First-principles data

* ordered Hf0.75Ti0.25N (space group Pmmm): DFT-PBEsol electronic DOS in a window of about ±0.2 eV centered on the Fermi energy 0.345 states/eV per atom
* Nb6NiAu (space group Pm-3): BLYP electronic DOS in a window of about ±0.2 eV centered on the Fermi energy 1.415 states/eV per atom
* ordered TaW0.5Mo0.5 (space group F-43m): DFT-r2SCAN electronic DOS in a window of about ±0.2 eV centered on the Fermi energy 0.709 states/eV per atom, mean magnitude of the group velocity on the Fermi surface 6.716 10⁵ m/s, arithmetic mean of the Voigt and Reuss shear moduli 71.21 GPa, Young's modulus (Voigt–Reuss–Hill average) 195.1 GPa, C11 377.0 GPa, C12 184.9 GPa
* NbTiGe (space group P-62m): DFT-HSE06 (remark: doubtful: the average over energy may be far from the value at the Fermi level itself, and can even change the other way) electronic DOS in a window of about ±0.2 eV centered on the Fermi energy 0.423 states/eV per atom
* PdNiSi2 (space group P4/mmm): DFT-r2SCAN electronic DOS in a window of about ±0.2 eV centered on the Fermi energy 0.331 states/eV per atom, mean magnitude of the group velocity on the Fermi surface 6.705 10⁵ m/s, direction-averaged Drude plasma frequency 6.415 eV, bare in-plane plasma frequency ωp,ab 6.348 eV, Drude plasma energy ħω_p along the c axis 6.547 eV, ⟨ρλ⟩ (orientational average) 10.32 10⁻¹⁶ Ω m²
* Pt2RuV (space group P4/mmm), in the unit cell of VFePt2: WC electronic DOS in a window of about ±0.2 eV centered on the Fermi energy 1.106 states/eV per atom, mean magnitude of the group velocity on the Fermi surface 2.852 10⁵ m/s
* LaSn2 (space group P-3m1), on the lattice of SrSn2: DFT-r2SCAN electronic DOS in a window of about ±0.2 eV centered on the Fermi energy 1.077 states/eV per atom, mean magnitude of the group velocity on the Fermi surface 4.251 10⁵ m/s, direction-averaged Drude plasma frequency 4.585 eV, bare in-plane plasma frequency ωp,ab 4.620 eV, Drude plasma energy ħω_p along the c axis 4.513 eV, ⟨ρλ⟩ (orientational average) 12.30 10⁻¹⁶ Ω m²
* V2O (space group P-3m1): MS2 electronic DOS in a window of about ±0.2 eV centered on the Fermi energy 0.639 states/eV per atom, mean magnitude of the group velocity on the Fermi surface 2.736 10⁵ m/s
* Y2Rh3Si (space group R-3m): OFR2 electronic DOS in a window of about ±0.2 eV centered on the Fermi energy 0.514 states/eV per atom
* BaSrCu2Si2 (space group P-3m1), on the lattice of BaCaCu2Si2: DFT-r2SCAN electronic DOS in a window of about ±0.2 eV centered on the Fermi energy 0.674 states/eV per atom, direction-averaged Drude plasma frequency 4.733 eV, bare in-plane plasma frequency ωp,ab 5.668 eV, Drude plasma energy ħω_p along the c axis 1.719 eV, ⟨ρλ⟩ (orientational average) 12.50 10⁻¹⁶ Ω m², in-plane ρ0 × λ (⊥ c) 9.041 10⁻¹⁶ Ω m²
* AlCa3N3 (space group P4/mmm), +2% uniaxial strain parallel to [001]: SG4 electronic DOS in a window of about ±0.2 eV centered on the Fermi energy 0.400 states/eV per atom, strain energy 2.251 meV atom⁻¹, stress along the uniaxial loading direction (positive for tension) 2.257 GPa
* AgPdSc4 (space group Cmmm): DFT-HSE06 electronic DOS in a window of about ±0.2 eV centered on the Fermi energy 0.779 states/eV per atom
* CuPd3Ca2 (space group R-3m): r2SCAN+SOC electronic DOS in a window of about ±0.2 eV centered on the Fermi energy 0.363 states/eV per atom
* Mo3TaN4 (space group P-3m1): DFT-PBEsol electronic DOS in a window of about ±0.2 eV centered on the Fermi energy 0.363 states/eV per atom, arithmetic mean of the Voigt and Reuss shear moduli 230.2 GPa, Young's modulus (Voigt–Reuss–Hill average) 573.0 GPa, C11 638.1 GPa, C12 223.5 GPa, C13 214.3 GPa
* EuRhSi (space group P4/nmm): r2SCAN+SOC electronic DOS in a window of about ±0.2 eV centered on the Fermi energy 0.922 states/eV per atom, highest spin magnetic moment among all atomic sites 6.521 μB, maximum absolute local orbital moment 0.304 μB
* Al2GaFe3 (space group P4/mmm): DFT-r2SCAN (remark: doubtful: it relaxed to a cell whose proportions differ from the given one's by over 8%) electronic DOS in a window of about ±0.2 eV centered on the Fermi energy 0.807 states/eV per atom, spin polarization near the Fermi level -53.23 %, highest spin magnetic moment among all atomic sites 2.264 μB
* Ga2ZnMgSr (space group I-4m2): r2SCAN+D3(BJ) electronic DOS in a window of about ±0.2 eV centered on the Fermi energy 0.389 states/eV per atom
* Mo4SiCN2 (space group Pmm2): DFT-PBEsol electronic DOS in a window of about ±0.2 eV centered on the Fermi energy 0.410 states/eV per atom, arithmetic mean of the Voigt and Reuss shear moduli 168.7 GPa, Young's modulus (Voigt–Reuss–Hill average) 428.7 GPa, Voigt-Reuss-Hill Poisson ratio ν_VRH 0.271, longitudinal wave speed cL in a polycrystal 7.994 km/s, polycrystalline shear wave velocity 4.483 km/s
* InZrY (space group P6_3/mmc), in the unit cell of ScZrIn: WC electronic DOS in a window of about ±0.2 eV centered on the Fermi energy 1.326 states/eV per atom
* Cu8Ir (space group I4/mmm), +1.5% uniaxial strain parallel to [110]: DFT-PBEsol electronic DOS in a window of about ±0.2 eV centered on the Fermi energy 0.476 states/eV per atom, strain energy 0.757 meV atom⁻¹, stress along the uniaxial loading direction (positive for tension) 1.308 GPa
* MgHf2Ti (space group P4/mmm): WC electronic DOS in a window of about ±0.2 eV centered on the Fermi energy 0.918 states/eV per atom, mean magnitude of the group velocity on the Fermi surface 2.783 10⁵ m/s
* rhombohedral FeLaO3: DFT (LDA) electronic DOS in a window of about ±0.2 eV centered on the Fermi energy 0.703 states/eV per atom, spin polarization near the Fermi level -61.81 %, highest spin magnetic moment among all atomic sites 2.771 μB; vs measured: FeLaO3 (Pnma): ordered moment = 4 μB (for Fe, 290 K, neutron powder diffraction)
* MoP (space group P-6m2): HSE12s electronic DOS in a window of about ±0.2 eV centered on the Fermi energy 0.292 states/eV per atom, mean magnitude of the group velocity on the Fermi surface 7.801 10⁵ m/s
* CuAgZn (space group P3m1): DFT-r2SCAN electronic DOS in a window of about ±0.2 eV centered on the Fermi energy 0.255 states/eV per atom, mean magnitude of the group velocity on the Fermi surface 11.64 10⁵ m/s, direction-averaged Drude plasma frequency 8.864 eV, bare in-plane plasma frequency ωp,ab 8.630 eV, Drude plasma energy ħω_p along the c axis 9.316 eV, ⟨ρλ⟩ (orientational average) 8.218 10⁻¹⁶ Ω m²